{"compound": "cubic CoSe2", "space_group": "Pa-3, cubic", "method": "r²SCAN+rVV10", "volume [Å³ per atom]": 17, "measured": "volume = 16.76 Å³/atom (diffraction)"}
{"compound": "C40 VSi2", "space_group": "P6422", "method": "optB86b-vdW", "volume [Å³ per atom]": 13, "measured": "volume = 12.82 Å³/atom (diffraction)"}
{"compound": "β-Ag2MoO4", "method": "vdW-DF2", "volume [Å³ per atom]": 16, "measured": "volume = 14.45 Å³/atom (298 K, diffraction)"}
{"compound": "half-Heusler BiLuPt", "method": "r²SCAN+D4", "volume [Å³ per atom]": 24}
{"compound": "hexagonal Ga3Ge2Nd3O10S3", "space_group": "P-62c, hexagonal", "method": "BLYP", "volume [Å³ per atom]": 16}
{"compound": "orthorhombic Cs2HgS8Sn3", "space_group": "P212121, orthorhombic", "method": "optB88-vdW", "volume [Å³ per atom]": 31, "measured": "volume = 30.25 Å³/atom (293 K, diffraction)"}
{"compound": "cubic STh", "space_group": "Fm-3m, cubic", "method": "GGA-PBE", "volume [Å³ per atom]": 23, "measured": "volume = 22.93 Å³/atom (diffraction)"}
{"compound": "tetragonal EuIr2Si2", "space_group": "I4/mmm, tetragonal", "method": "PBE+D3", "volume [Å³ per atom]": 17, "measured": "volume = 16.78 Å³/atom (diffraction)"}
{"compound": "BaFe12O19", "space_group": "P63/mmc", "method": "PBE+D3", "remark": "D3 may have made this false", "volume [Å³ per atom]": 11, "measured": "volume = 10.55 Å³/atom (diffraction)"}
{"compound": "C15 Ir2Y", "method": "vdW-DF-cx", "volume [Å³ per atom]": 18, "measured": "volume = 17.58 Å³/atom (diffraction)"}
{"compound": "rock salt AsTm", "space_group": "Fm-3m, cubic", "method": "OFR2", "volume [Å³ per atom]": 23, "measured": "volume = 23.28 Å³/atom (diffraction)"}
{"compound": "orthorhombic O3ScTb", "space_group": "Pnma, orthorhombic", "method": "r²SCAN", "volume [Å³ per atom]": 12, "measured": "volume = 12.39 Å³/atom (diffraction)"}